{"formula": "magnesium ditantalate", "sg": "No. 7", "expt.": "MgTa2O6 (P42/mnm): volume = 11.38 Å³/atom (diffraction)", "xc": "r2SCAN+U", "volume [Å³ per atom]": 12.0}